First-principles data

crystal	space group	system	method	remark	result	expt.
c-BN	-	-	DFT-r2SCAN	-	formation energy -1.32 eV per atom	formation enthalpy = -266.9 kJ/mol (powder, 298.15 K, fluorine bomb calorimetry)
CoNi3Ag4Cu8	#156	-	DFT-r2SCAN	-	calculated band gap 0.00 eV	-
AgSbTe2	#166	-	DFT-PBE	-	volume 28.6 Å³ per atom	AgSbTe2 (P4/mmm): volume = 27.91 Å³/atom (293 K, diffraction)
Ga2TeSe	#160	2D slab, 3L	PBEsol+D3	doubtful	electron affinity 4.86 eV	-
cubic ZnS	-	(110) face, 15.1-Å-thick slab	DFT (LDA)	doubtful: it includes the strain energy of another functional's geometry	surface energy 0.66 J/m²	-
TiW2	#164	(0001) face, 11.0-Å-thick slab	DFT-PBEsol	-	surface energy 4.03 J/m²	-
WMoS3Te	#156	neutral missing W atom (v_W) (next to 6 S), periodic cell with 36 atoms	PBE+D3(BJ)	-	mean outward shift of the defect site's first shell of neighbours 0.026 Å; largest shift of a host atom 0.316 Å	-
AgBiPCl	#160	2D slab, 2L	r²SCAN+D4	doubtful	work function 3.43 eV	-
YScAl2N4	#5	Zr atom occupying a Sc lattice site (Zr_Sc) (site 1 of 2), 1 of 4 replaced	DFT-PBEsol	-	lattice constant c 5.370 Å; mean distance from the doped site to its 6 nearest neighbours 2.203 Å	-
LaSb2As3	#187	neutral missing As atom (v_As) (next to 3 La and 3 Sb), periodic cell with 24 atoms	DFT-r2SCAN	-	density of states within about 0.4 eV of the Fermi level 0.419 states/eV per atom	-
NbAl12	#204	(001) face, 7.6-Å-thick slab	optB88-vdW	-	density of states within about 0.2 eV of the Fermi level 0.391 states/eV per atom	-
InAlNSb	#156	(11-20) face, 3.9-Å-thick slab	DFT-PBEsol	-	ionization potential 5.15 eV	-